DFT results

[r²SCAN and HSE06] Cu2AsPO7 [Cm]: static dielectric constant κ = 9
[r²SCAN+rVV10 and HSE06] C6H4Cl2N2NiO [P2/c]: static dielectric constant κ = 4
[r²SCAN+U and HSE06] LiCeO2 [P2_1/c]: static dielectric constant κ = 21
[r2SCAN meta-GGA] ZnInAlS4 [I-4]: static dielectric constant κ = 8
[r2SCAN meta-GGA] SmMg2H7 [P4_12_12]: static dielectric constant κ = 21
[r2SCAN meta-GGA] zinc diarsenide [I4_122]: static dielectric constant κ = 20 [measured: ZnAs2 (P21/c): static permittivity = 15]
[r2SCAN meta-GGA] layered perovskite Li2SrTa2O7 [I4/mmm]: static dielectric constant κ = 52 [measured: Li2SrTa2O7 (Cmcm): static permittivity = 24.2 (powder, microwave dielectric measurement)]
[r²SCAN and r²SCAN+rVV10] sodium tetrabromogallate [Pnma]: static dielectric constant κ = 7
[r2SCAN meta-GGA] Sn2B2O5 [P1]: static dielectric constant κ = 13
[r²SCAN and r²SCAN+rVV10] galena (lead sulfide): static dielectric constant κ = 193 [measured: static permittivity = 169 (298 K)]
[r²SCAN and r²SCAN+rVV10] Sr2NI [R-3m]: static dielectric constant κ = 14
[r2SCAN meta-GGA] LaYSb2O8 [I-4]: static dielectric constant κ = 20
[r²SCAN and r²SCAN+rVV10] C12H12Br2CdN2O2 [P-1]: static dielectric constant κ = 5
[r²SCAN and HSE06] NaCuZr2F11 [P-1]: static dielectric constant κ = 8
[r²SCAN+U and HSE06] YCrO4 [I41/a]: static dielectric constant κ = 16
[r²SCAN and r²SCAN+rVV10] Mg2TeSe [P3m1]: static dielectric constant κ = 7